Computed values

HSE06 hybrid DFT run on ScZrRuCo (F-43m) (remark: doubtful: a missing or small moment may come from starting with too little spin, or none) finished: lowest zone-center optical phonon frequency (negative if imaginary) = 193.7 cm⁻¹
PET-OMat-S (machine-learned potential) run on Cs2CaS2 (Ibam) finished: formation enthalpy = -1.44 eV per atom
r2SCAN meta-GGA run on NbZrTa₂Si₂ (Fmm2, #42), same cell size and shape as HfZrTa₂Si₂ finished: mean nearest-neighbour distance = 2.658 Å, mean distance d_avg of the 15 nearest atoms from the Nb site = 3.091 Å
DFT-LDA run on In2TiF6 (C2/m) (remark: doubtful: it includes the strain energy of another functional's geometry) finished: formation enthalpy = -2.80 eV per atom
DFT (PBEsol) run on TiNb₃C₂P₂ (P3m1, #156) finished: calculated band gap Eg = 0.00 eV
r2SCAN meta-GGA run on hexagonal lanthanum sesquioxide (P3̄m1, #164), -0.75% uniaxial deformation along [11̄00] finished: average volume per atom = 16.4 Å^3/atom [experiment: unstrained La2O3 (Ia-3): volume 18.62 Å³/atom (diffraction)]
DFT (PBEsol) run on Cs₂HOCl (P2₁/m, #11), same cell size and shape as Rb₂HOCl finished: static εr = 6.9
DFT (PBEsol) run on YPd₅Si (P4/mmm, #123) finished: B0 = 163 GPa
r2SCAN meta-GGA run on RuPt₄ (R3̄m, #166) finished: a = 2.762 Å, cell parameter along the c axis = 33.91 Å, density = 19.60 g/cc, mean nearest-neighbour distance = 2.715 Å
DFT (PBEsol) run on Y3Au2In (P4/mmm) finished: lowest zone-center optical phonon frequency (negative if imaginary) = 47.06 cm⁻¹
rev-vdW-DF2 run on LaTiPd₂ (P4/mmm, #123) (remark: doubtful: it includes the strain energy of another functional's geometry) finished: formation enthalpy = -0.58 eV per atom
PET-OMat-S (machine-learned potential) run on Rh₂PtSn (P4/mmm, #123) finished: elastic modulus C44 = 119.7 GPa, ν (Hill average) = 0.289, longitudinal sound speed in the polycrystalline material = 4.801 km/s, isotropic aggregate VS = 2.614 km/s, θD^el = 345.4 K
PBEsol+SOC run on LiBeAs (P4/nmm, #129) finished: calculated band gap Eg = 0.83 eV
r2SCAN+SOC run on D022 TaNi₃, -2.4% biaxial strain parallel to (001) finished: N(E) within ~0.2 eV of EF = 0.371 states/eV per atom, average electron speed at the Fermi level = 4.473 10⁵ m/s, strain-induced change in total energy = 17.47 meV atom⁻¹, mean in-plane stress (negative in compression) = -9.992 GPa
r2SCAN+D3(BJ)-ATM run on TiSi₃C₄ (Pmm2, #25) finished: directionally averaged hole effective mass (harmonic mean) = 1.018 mₑ
MACE-MPA-0 (machine-learned potential) run on TiFe₄Pd (F4̄3m, #216) finished: formation enthalpy = -0.17 eV per atom
AM05 run on Cd₃HgS₃Se (Pm, #6) finished: average volume per atom = 26.1 Å^3/atom
PET-MAD-S 1.6 (machine-learned potential) run on YGaN2 (P-4m2) finished: average volume per atom = 14.6 Å^3/atom
HSE06 hybrid DFT run on Mn₂RuSi (F4̄3m, #216) finished: formation enthalpy = -0.28 eV per atom
DFT (PBEsol) run on CdAlSbSe (R3m, #160), -2.4% biaxial strain parallel to (0001) finished: strain-induced change in total energy = 11.09 meV atom⁻¹, mean in-plane stress (negative in compression) = -2.564 GPa
DFT (PBEsol) run on Ni₂CuGa (I4̄m2, #119) finished: lowest zone-center optical phonon frequency (negative if imaginary) = 182.9 cm⁻¹, ρph(300 K) in the ab plane = 8.106 μΩ cm, c-axis resistivity due to electron-phonon scattering at room temperature = 4.972 μΩ cm, λ = 0.170, electron MFP at room temperature = 13.11 nm
r2SCAN meta-GGA run on Ta₄FeCo (I422, #97) finished: average volume per atom = 15.4 Å^3/atom
r2SCAN+D3(BJ) run on Ba₃MoO₆ (C2/m, #12), -1% biaxial strain parallel to (010) finished: lowest zone-center optical phonon frequency (negative if imaginary) = 52.61 cm⁻¹, mean high-frequency relative permittivity = 4.504, mean long-wavelength refractive index = 2.122
r2SCAN+D3(BJ)-ATM run on In₃Ga₃AlSb₇ (R3m, #160) (remark: doubtful: the gap is so narrow that the bands may be crossed or inverted) finished: calculated lowest direct band-gap energy E_dir = 0.024 eV
DFT (PBEsol) run on LaYRu₂Si₂ (P4mm, #99) (remark: without LO-TO splitting) finished: ω_max(Γ) = 359 cm⁻¹
HSE06 hybrid DFT run on Ba₂Zn₂SiIn (P6̄m2, #187) finished: lowest zone-center optical phonon frequency (negative if imaginary) = 46.31 cm⁻¹
r2SCAN meta-GGA run on Ag₂MnPbS₄ (I4̄2m, #121) finished: average volume per atom = 24.1 Å^3/atom
DFT (PBEsol) run on MgCd₂HgS₄ (Amm2, #38) finished: directionally averaged hole effective mass (harmonic mean) = 0.298 mₑ, arithmetic mean of the Voigt and Reuss shear moduli = 17.03 GPa, VRH Young's modulus = 46.68 GPa, ν (Hill average) = 0.370, longitudinal sound speed in the polycrystalline material = 4.091 km/s
r2SCAN meta-GGA run on LaIn₃ (I4/mmm, #139) finished: N(E) within ~0.2 eV of EF = 0.679 states/eV per atom, average electron speed at the Fermi level = 5.929 10⁵ m/s, direction-averaged Drude plasma frequency = 5.278 eV, intraband plasma energy for polarisation parallel to the basal plane = 5.109 eV, Drude plasma energy ħω_p along the c axis = 5.602 eV, direction-averaged ρλ = 12.35 10⁻¹⁶ Ω m²
BEEF-vdW run on TaRhCoZn (I4̄m2, #119), at 20 GPa finished: N(E) within ~0.2 eV of EF = 0.357 states/eV per atom, average electron speed at the Fermi level = 5.313 10⁵ m/s
DFT (PBEsol) run on GeSi2C2Sn (P3m1) finished: average volume per atom = 15.4 Å^3/atom
DFT (PBEsol) run on MnRh₂Ga (Fm3̄m, #225) finished: magnetic moment per atom = 1.02 Bohr magnetons per atom